DFT results

crystal  experimental value  functional  volume [Å³/atom]
low-temperature argyrodite Ag$_9$GaSe$_6$  volume = 21.52 Å³/atom (diffraction)  r2SCAN meta-GGA  21.9